Formula, Space group, System, Theory, Result, expt.
Cu5Zn3, P4/mmm, -, DFT-r2SCAN, nearest-neighbour Cu–Cu distance 2.49 angstrom; nearest-neighbour bond length d(Cu–Zn) 2.50 angstrom, -
VPdPt₂, #123, -, DFT-r2SCAN, plasma frequency 4.33 eV; root-mean-square Fermi velocity 3.23 ×10⁵ m/s; electrical resistivity times electron MFP 9.91 ×10⁻¹⁶ Ω m²; smallest intraband plasma frequency 4.31 eV; maximum plasma frequency 4.35 eV; product of bulk resistivity and mean free path (ρ0λ) along the optimal axis 9.73 ×10⁻¹⁶ Ω m², -
BiCoRhO₆, #149, -, r2SCAN+U, wavelength of the reflectance dip 560 nm; reflectance at the dip 16 %, -
Mg₅MnSe₆, #12, -, DFT-r2SCAN, bulk elastic modulus 67 GPa, -
Li₂PtI₆, #148, -, r2SCAN shifted to the HSE06 gap with spin–orbit coupling, static refractive index n(0) 2.59; electronic dielectric constant 6.73; refractive index at 589 nm 3.21; long-wavelength Δn 0.027; birefringence at a wavelength of 589 nm 0.115; direct absorption onset at α = 1 μm⁻¹ 1.85 eV, -
arupite (Ni₃(PO₄)₂·8H₂O), -, -, r2SCAN+U+rVV10, P-site Vzz 1.13 ×10²¹ V/m²; asymmetry parameter η of the P EFG tensor 0.76, -
CrMnGaC, P-3m1, -, DFT-r2SCAN, Cr-site Vzz -0.38 ×10²¹ V/m²; asymmetry parameter η of the Cr EFG tensor 0.06; abs(CQ) for Cr 1.37 MHz; maximum chromium nuclear quadrupole resonance (NQR) frequency 0.685 MHz; Mn-site Vzz -1.60 ×10²¹ V/m²; asymmetry parameter η of the Mn EFG tensor 0.37, -
CaCu9Ge4, I4/mcm, -, DFT-r2SCAN, "unscreened Drude ħω_p 3.46 eV; minimum principal-axis bare plasma energy ħω_p,min 3.32 eV; lowest plasmon energy 15.69 eV; plasmonic quality factor −ε1/ε2 at 633 nm 0.30; absorptance averaged over the solar spectrum in the opaque limit 37 %; T_vis of a 10 nm film 19 %", -
Sc₂InAl₂, #65, -, DFT-r2SCAN, Sc-site Vzz -2.17 ×10²¹ V/m²; asymmetry parameter η of the Sc EFG tensor 0.13; abs(CQ) for Sc 11.5 MHz; maximum scandium nuclear quadrupole resonance (NQR) frequency 2.47 MHz; In-site Vzz -11.4 ×10²¹ V/m²; asymmetry parameter η of the In EFG tensor 0.58, -
TiV2Mn3, P4/mmm, -, DFT-r2SCAN, volume-normalised absorption cross-section of a small spherical particle in water over 400–700 nm 11 μm²/μm³; volume-normalised absorption cross-section of a small spherical particle in water over 700–1350 nm 5.6 μm²/μm³, -
KSrPO₄, #62, -, r2SCAN shifted to the HSE06 gap, "direct absorption onset at α = 1 μm⁻¹ 7.71 eV; calculated absorption edge offset above Eg 0.61 eV; direct absorption onset at α = 10 μm⁻¹ 8.63 eV; absorption coefficient at 589 nm from direct transitions 0.00 per μm; ideal solar cell efficiency η (thickness L = 0.5 μm, direct absorption) 0.0 %", -
TlCdVO4, P21/m, -, r2SCAN+rVV10, CBM effective mass 2.20 m_0, -
TlPuO(AsO₄), #15, -, r2SCAN+U, nearest-neighbour bond length d(As–O) 1.69 angstrom; nearest-neighbour bond length d(Pu–O) 2.10 angstrom; nearest-neighbour bond length d(Tl–O) 2.64 angstrom, -
Y₃CuGa₃Si₂, #189, -, DFT-r2SCAN, L* (CIELAB colour) 77; redness (a*) 5; yellowness (b*) -4; CIELAB chroma 6, -
AgHg₂AsO₄, #55, -, r2SCAN with spin–orbit coupling, SOC-induced valence-band spin splitting 0.00 meV; valence-band linear Rashba/Dresselhaus spin-splitting coefficient 0.00 eV Å; conduction-band spin splitting Δc 0.00 meV; spin-splitting parameter α of the conduction band 0.00 eV Å, -
ZrSe₂, #186, -, r2SCAN+rVV10, CBM effective mass 0.62 m_0, -
Sr₄IrSn₈, #25, Mössbauer hyperfine parameters of 119Sn, DFT-r2SCAN, mean isomer shift δ with respect to CaSnO₃ or SnO₂ 2.27 mm/s, -
HgFeF₆, #2, -, r2SCAN+U, volume per atom 14.0 Å3/atom, -
BiNiO₃, #148, -, r2SCAN+U, Bi atomic magnetic moment μ(Bi) -0.08 Bohr magnetons; Ni atomic magnetic moment μ(Ni) 1.65 Bohr magnetons; O atomic magnetic moment μ(O) -0.16 Bohr magnetons, "BiNiO3 (P-1): ordered moment = 1.76 μB (for Ni, 5 K, neutron powder diffraction)"
Cr2IrN, R3m, -, DFT-r2SCAN, E_form -0.45 eV/atom, -
FeCo, Fd-3m, -, DFT-r2SCAN, 450 nm reflectance 54 %; 550 nm reflectance 59 %; 633 nm reflectance 61 %; 650 nm reflectance 60 %, -
Sc₄Mg₃Ag₂, #12, -, DFT-r2SCAN, Ag-site Vzz 4.53 ×10²¹ V/m²; asymmetry parameter η of the Ag EFG tensor 0.69, -
TlCu₂O₂(SeO₄)₂, #12, -, DFT-r2SCAN, magnetic moment per atom 0.07 μB/atom, -
NiV₂O₆, #12, -, r2SCAN+U, CBM effective mass 5.00 m_0, -
Ca₃Mn₂O₈, #166, -, DFT-HSE06, size of the largest magnetic moment inside any manganese atomic sphere 1.53 Bohr magnetons, -
Sr₃Cu₄As₄, #164, -, DFT-r2SCAN, Bader partial charge averaged over Sr sites 1.41 e; Bader partial charge averaged over Cu sites 0.03 e; Bader partial charge averaged over As sites -1.08 e, -
Cs₃Tl₂MgBr₉, #164, -, r2SCAN+rVV10, ε2 at 3 eV excluding the intraband (Drude) term 1.2; ε2 at 5 eV excluding the intraband (Drude) term 0.50, -
Sc₆Au₂CO, #225, -, DFT-r2SCAN, nearest-neighbour bond length d(Sc–C) 2.19 angstrom; nearest-neighbour bond length d(Sc–O) 2.22 angstrom; nearest-neighbour bond length d(Sc–Au) 3.12 angstrom, -
YAu2Zn2Ga, P-3m1, -, DFT-r2SCAN, Fermi-level density of states 0.34 per eV per atom, -
MgZrGe, Pnma, -, DFT-r2SCAN, Mg-site Vzz -0.33 ×10²¹ V/m²; asymmetry parameter η of the Mg EFG tensor 0.67; abs(CQ) for Mg 1.61 MHz; maximum magnesium nuclear quadrupole resonance (NQR) frequency 0.450 MHz; Zr-site Vzz -1.76 ×10²¹ V/m²; asymmetry parameter η of the Zr EFG tensor 0.90, -
LaSb₃, #12, -, r2SCAN+rVV10, partial DOS of La 5d states at EF per eV and La atom 0.35; partial DOS of La 4f states at EF per eV and La atom 0.11; partial DOS of Sb 5s states at EF per eV and Sb atom 0.038; partial DOS of Sb 5p states at EF per eV and Sb atom 0.27, -
Zn3MnS4, P3m1, -, r2SCAN shifted to the HSE06 gap, "direct absorption onset at α = 1 μm⁻¹ 3.42 eV; calculated absorption edge offset above Eg 0.02 eV; direct absorption onset at α = 10 μm⁻¹ 3.82 eV; absorption coefficient at 589 nm from direct transitions 0.00 per μm; ideal solar cell efficiency η (thickness L = 0.5 μm, direct absorption) 1.6 %", -